Compound, Symmetry, Case, Theory, Remark, Maximum zone-center phonon frequency (no LO-TO splitting) [cm-1], observed
CaC2-type barium dioxide, -, "+2% uniaxial strain along [100], other dimensions held", GGA-PBEsol, without LO-TO splitting, 918, "unstrained BaO2 (I4/mmm): highest zone-centre phonon 843 cm⁻¹ (powder, Raman)"
K2Be2AsBi, "P-6m2, #187", -, GGA-PBE, doubtful; without LO-TO splitting, 782, -
Mn2CO, P-6m2, -, SevenNet-0 (machine-learned potential), without LO-TO splitting, 614, -
SiGe, "R3m, #160", +0.5% biaxial strain in the (0001) plane, GGA-PBEsol, without LO-TO splitting, 456, "Si0.5Ge0.5 (diamond-type random alloy, Fd-3m): highest zone-centre phonon 490 cm⁻¹ (film, 300 K, Raman scattering)"
TaAl, "P4/mmm, #123", -, PET-OMat-S (machine-learned potential), without LO-TO splitting, 295, -
InAlPAs, P3m1, on the lattice of InGaPAs, GGA-PBEsol, without LO-TO splitting, 408, -
AlSc2GaN4, "C2/m, #12", -, PET-OMAD-S (machine-learned potential), without LO-TO splitting, 655, -
Be12Pt, "I4/mmm, #139", -, CHGNet 0.3.0 (machine-learned potential), without LO-TO splitting, 670, -
GaAlAsSb, P3m1, -, GGA-PBE, without LO-TO splitting, 311, -
HfSiN2O, "Cc, #9", -, MACE-MPA-0+D3(BJ) (machine-learned potential), without LO-TO splitting, 940, -
Ge7Si, "Pmm2, #25", -3% biaxial strain in the (100) plane, DFT-LDA, without LO-TO splitting, 410, -
InScN2, P3m1, -, DFT-LDA, without LO-TO splitting, 572, -
indium mononitride, -, -0.5% uniaxial strain along [0001], GFN1-xTB (tight binding), without LO-TO splitting, 433, "InN (F-43m): highest zone-centre phonon 457 cm⁻¹ (film, Raman scattering)"
SiSn, Cm, -, GGA-PBE, without LO-TO splitting, 402, -
erbium monosulfide, "Fm-3m, #225", -, r2SCAN meta-GGA, not the ground state; without LO-TO splitting, 264, -
Ga2In3N4As, "Imm2, #44", -, MACE-MPA-0 (machine-learned potential), without LO-TO splitting, 556, -
nickelous oxide, "Fm-3m, #225", at 15 GPa, MACE-MPA-0 (machine-learned potential), without LO-TO splitting, 343, "NiO (Fm-3m): highest zone-centre phonon 399 cm⁻¹ (at room temperature, by infrared reflectivity, on a single crystal)"
carbon dioxide, "R32, #155", -, PET-OMAD-S (machine-learned potential), without LO-TO splitting, 1234, "CO2 (alpha-CO2 (cubic), Pa-3): highest zone-centre phonon 2344 cm⁻¹ (film, 65 K, infrared transmission spectroscopy)"
Ge2ZrTiO6, "P4/mmm, #123", -, MACE-MPA-0 (machine-learned potential), without LO-TO splitting, 747, -
molybdenum(IV) selenide, -, "atomically thin sheet, +3% biaxial strain in its plane", GGA-PBEsol, without LO-TO splitting, 347, -
K2TaNbO6, "P4/mmm, #123", +4.5% uniaxial strain along [100], PET-OMat-S (machine-learned potential), without LO-TO splitting, 800, -
yttrium(III) hydride, "Fm-3m, #225", "+2.4% biaxial strain in the (001) plane, other dimensions held", GGA-PBEsol, without LO-TO splitting, 1028, -
SnGe4SiN8, "C2/m, #12", -, PET-OMAD-S (machine-learned potential), without LO-TO splitting, 820, -
PbGeO2S2, "Cmmm, #65", -, MACE-MPA-0 (machine-learned potential), without LO-TO splitting, 434, -
Ga3AlP4, P3m1, -, GGA-PBEsol, without LO-TO splitting, 443, -
MgZnO2, "Pmn2_1, #31", -1.6% uniaxial strain along [001], rigid-ion Morse (force field), without LO-TO splitting, 693, -
Ge3ZrSn2O9, "P-3m1, #164", -, SevenNet-0 (machine-learned potential), without LO-TO splitting, 871, -
rock-salt rubidium chloride, "Fm-3m, #225", -, PET-OMat-S (machine-learned potential), without LO-TO splitting, 101, "RbCl (Fm-3m): highest zone-centre phonon 118 cm⁻¹ (film, far-infrared transmission)"
Sn2Pt2S7Se, "Cm, #8", -, PET-OMAD-S (machine-learned potential), without LO-TO splitting, 328, -
In5GaAs6, P-4m2, -, GGA-PBEsol, without LO-TO splitting, 239, -
Na2SbNO6, R32, -, PET-OMat-S+D3(BJ) (machine-learned potential), without LO-TO splitting, 1331, -
Hg3PO4I, "P2_13, #198", -, SevenNet-0+D3(BJ) (machine-learned potential), without LO-TO splitting, 881, -